Computed values

formula	space group	case	experiment	functional	calculated bandgap energy [eV]
ordered Mg0.25Zn0.75O	P3m1	(11-20) surface, 6.5 Å slab	Mg0.25Zn0.75O (alloy, wurtzite, P63mc): band gap = 3.8 eV (film, 300 K, optical absorption)	HSE06@PBE	3.56